{"formula": "CuBS2", "sg": "I-42d", "case": "under biaxial strain of +2.25% in the (100) plane", "xc": "DFT-HSE06", "computed bandgap energy [eV]": 2.96, "experiment": "unstrained CuBS2 (I-42d): band gap 3.61 eV (powder, UV-Vis diffuse reflectance)"}